Computed values

BaAuMg2Si (space group I4mm), on the lattice of BaAuIn2Si by r²SCAN → mean distance to the nearest neighbour 2.867 Å, mean distance from the Mg site to its 4 nearest neighbours 2.831 Å
Zr2PtS4Se2 (space group P3m1) by r²SCAN+D3(BJ) (remark: doubtful) → lowest optical phonon at the zone centre (negative if imaginary) 23.85 cm⁻¹
zircon-type yttrium orthovanadate by r²SCAN → volume 13.3 Å³ per atom [experimental value: volume = 13.28 Å³/atom (diffraction)]
Rh2As (space group Fm-3m) by PBEsol (remark: without LO-TO splitting) → highest zone-center phonon frequency 251 cm⁻¹
Sn2Ge3S2Te3 (space group Cm) by HSE06 → lattice constant a 7.706 Å, lattice constant b 4.145 Å, lattice constant c 16.94 Å, density 5.571 g/cm³, mean distance to the nearest neighbour 2.673 Å, β of the conventional cell 96.08 °
ZrW3Ge2 (space group I4mm) by r²SCAN+SOC (remark: doubtful: it includes the strain energy of another functional's geometry) → formation energy -0.03 eV per atom
ruthenium monosilicide (space group F-43m) by HSE06 → calculated smallest direct gap 0.580 eV [experimental value: RuSi (P213): band gap = 0.26 eV (electrical transport)]
Sr2SnF8 (space group C2/m) by PBEsol → lowest optical phonon at the zone centre (negative if imaginary) 90.46 cm⁻¹, mean electronic relative permittivity 2.236, long-wavelength refractive index (mean over directions) 1.495
potassium hydrogen sulfide (space group P21/m) by PBEsol → volume 22.1 Å³ per atom
CoPt2NiSi2 (space group R3m) by SevenNet-0 (machine-learned potential) (remark: doubtful: it relaxed to a cell whose proportions differ from the given one's by over 8%) → bulk modulus 170 GPa
Li3YAs2 (space group P-3m1) by LC-ωPBE → calculated smallest direct gap 6.111 eV
Nb3Rh (space group P4/mmm) by RPA@r²SCAN → formation energy -0.24 eV per atom
Hf2Ti2N3 (space group I4/mmm) by r²SCAN+rVV10 → density of states within about 0.2 eV of the Fermi level 0.546 states/eV per atom
D019 Mn3Ge, -2.4% biaxial strain in the (11-20) plane by PET-OMat-S (machine-learned potential) → energy relative to the unstrained cell 10.86 meV/atom, mean in-plane stress, positive in tension -7.221 GPa
CoNi5 (space group Cmmm), on the lattice of CoCu5 by r²SCAN+rVV10 → net magnetic moment 0.97 μB per atom
TaRu (space group Pnma) by PBEsol → density of states within about 0.2 eV of the Fermi level 0.793 states/eV per atom
Cu2In3 (space group P-3m1) by HSE06 → formation energy -0.01 eV per atom
sulfur (space group Cmme) by PET-OMat-S+D3(BJ) (machine-learned potential) (remark: doubtful: it relaxed to a cell whose proportions differ from the given one's by over 8%; without LO-TO splitting) → highest zone-center phonon frequency 733 cm⁻¹ [experimental value: S (orthorhombic (rhombic), Fddd): highest zone-centre phonon = 477 cm⁻¹ (100 K, Raman-active Ag internal mode, Raman scattering)]
BeNa2I3Br (space group Cm) by PBEsol → static dielectric constant 6.9
indium antimonide by SCAN0 → calculated band gap 0.89 eV [experimental value: band gap = 0.17 eV (zincblende, 300 K)]
Cu2InGaSe2S2 (space group Fmm2), -2.25% uniaxial strain along [010] by r²SCAN → lowest optical phonon at the zone centre (negative if imaginary) 60.91 cm⁻¹
LiSc3Pd4 (space group Im-3m) by PBEsol → calculated band gap 0.00 eV
RbPtF6 (space group R-3m) by HSE12 → calculated band gap 0.00 eV
Mg2Cd4SeTe5 (space group P3m1) by SCAN → calculated smallest direct gap 0.955 eV